Compound  Symmetry  Method  Computed band gap [eV]  experimental value
HfGeSi2O8  Cmm2, No. 35  HSE06  4.6  -
Ga3InO6  R3  HSE06@PBE  3.8  In0.5Ga1.5O3 (alloy, monoclinic beta-Ga2O3 type (dominant), C2/m): band gap = 4.55 eV (film)